crystal; symmetry; theory; volume [Å³/atom]; experiment
PbBi₂Te₂; P-3m1, #164; GGA-PBEsol; 33.7; -
RaBaNi2O6; P-6m2; r2SCAN+U; 13.6; -
LiAg₂Ge; Fm-3m, #225; r²SCAN; 16.1; volume 15.82 Å³/atom (diffraction)
SrZnSn₂O₆; R3, #146; HSE06; 12.4; -